DFT results

| Formula | Space group | System | measured | Functional | Remark | Result |
|---|---|---|---|---|---|---|
| Ba2SrSeO6(110) surface | Fm-3m, No. 225 | 11.8 Å film | - | DFT-HSE06 | - | specific surface energy 1.10 J/m2 |
| Ru7Co | P-6m2, No. 187 | - | - | DFT-PBEsol | - | lowest zone-centre optic mode frequency (negative when imaginary) 66.96 cm⁻¹ |
| Pb4SSe2Te | R3m | neutral Se-on-Te antisite, 32-atom cell | - | DFT-HSE06 | doubtful: the cells may differ in a second way, such as a distortion that only some of them made, so their differences needn't come from the stated change | calculated widest gap in the density of states around EF 0.802 eV; calculated occupied-unoccupied gap 0.802 eV |
| Sr6AlSb2 | P-62m, No. 189 | - | - | PET-OMat-S (machine-learned potential) | - | heat of formation -0.61 eV per atom |
| WMo2Se2Te4 | P-6m2, No. 187 | neutral hydrogen interstitial, 36-atom cell, from the pure elements | - | MACE-MPA-0 (machine-learned potential) | doubtful: it includes the strain energy of another functional's geometry | E_form 0.32 eV |
| ZrMo2SiC4(11-20) surface | P3m1, No. 156 | 3.4 Å film | - | DFT-r2SCAN | - | density of states within about 0.2 eV of the Fermi energy 0.591 states/eV per atom |
| Ti3NbFe2 | P4/mmm | (110) surface, 6.2 Å film | - | DFT-HSE06 | doubtful: it includes the strain energy of another functional's geometry | specific surface energy 2.69 J/m2 |
| YMn6Ge6 | P6/mmm | - | ordered moment 1.98 μB (for Mn, 2 K, neutron diffraction) | DFT-r2SCAN | - | density of states within about 0.4 eV of the Fermi energy 0.434 states/eV per atom; spin polarisation near the Fermi level -15.62 %; largest atomic spin magnetic moment 2.491 μ_B |
| CsK2Li3Se3O12 | Imm2 | - | - | DFT-PBEsol | doubtful: the cell and its end members may not have kept one structure | CsLiSeO4–KLiSeO4 mixing energy (F-43m endmembers as reference) 0.089 meV per atom |
| MgCuP | P63/mmc, No. 194 | - | - | DFT (LDA) | - | density of states within about 0.4 eV of the Fermi energy 0.122 states/eV per atom |
| CoPt2Ni | Pmm2 | neutral Co vacancy, 32-atom cell | - | DFT-r2SCAN | - | average outward breathing displacement of the defect's nearest neighbours -0.009 Å; maximum change in position of a host atom 0.119 Å |
| SnSiGe2(110) surface | Imm2, No. 44 | 11.8 Å film, hydrogen-capped | - | DFT-r2SCAN | - | E_vac − E_VBM 4.61 eV |
| YTaNbGe2 | F222, No. 22 | - | - | DFT-r2SCAN | - | crystal density 8.679 g/cc; average nearest-neighbor distance ⟨dNN⟩ 2.678 Å; mean bond length at the Ta site for 8-fold coordination 2.762 Å; mean bond length at the Nb site for 8-fold coordination 2.762 Å |
| Cs4SnPb3Br12 | I4/m, No. 87 | - | - | DFT-HSE06 | - | calculated Eg 2.13 eV |
| Ti2MoMn3 | - | (110)-oriented film, about 8 Å thick | - | DFT-PBEsol | - | density of states within about 0.2 eV of the Fermi energy 0.999 states/eV per atom; spin polarisation near the Fermi level -22.66 %; largest atomic spin magnetic moment 1.862 μ_B |
| Fe23RuSi4 | R3m, No. 160 | - | - | DFT-r2SCAN | - | cell length a 8.076 Å; c 17.25 Å |
| CrMnCoSi | F-43m, No. 216 | neutral antisite chromium on the cobalt sublattice, 32-atom cell | - | DFT-r2SCAN | doubtful: the cells may be in different spin or electronic states, so their differences needn't come from the stated change | density of states within about 0.4 eV of the Fermi energy 0.628 states/eV per atom; spin polarisation near the Fermi level -6.27 %; total spin moment ms of the cell 59.89 μ_B |
| Co2AuSi4 | R-3m, No. 166 | silicon-site germanium (10-fold site), 1 in 16 | - | MS2 | - | density of states within about 0.4 eV of the Fermi energy 0.388 states/eV per atom |
| Ca2Rh2In7Sn | P1 | close pair | - | PET-OMAD-S (machine-learned potential) | - | pair binding energy (negative = bound) 0.118 eV |
| In3Ga5NAs7 | P1, No. 1 | - | - | DFT-PBEsol | - | cell volume per atom 21.0 Å³ per atom |
| YCu3Al2 | P6/mmm, No. 191 | - | - | DFT-r2SCAN | - | cell length a 5.252 Å; c 3.945 Å |
| Mg2Cd3Se2Te3(100) surface | Imm2, No. 44 | 6.7 Å film | - | r2SCAN+rVV10 | doubtful: the cells may differ in a second way, such as a distortion that only some of them made, so their differences needn't come from the stated change | calculated minimum direct energy gap 1.879 eV |
| MoAlN2 | P3m1 | (11-20) surface, 9.0 Å film | - | rev-vdW-DF2 | - | density of states within about 0.2 eV of the Fermi energy 0.306 states/eV per atom |
| SrNi2In2 | C2/m | (110) surface, 11.4 Å film | - | HISS | - | calculated Eg 0.00 eV |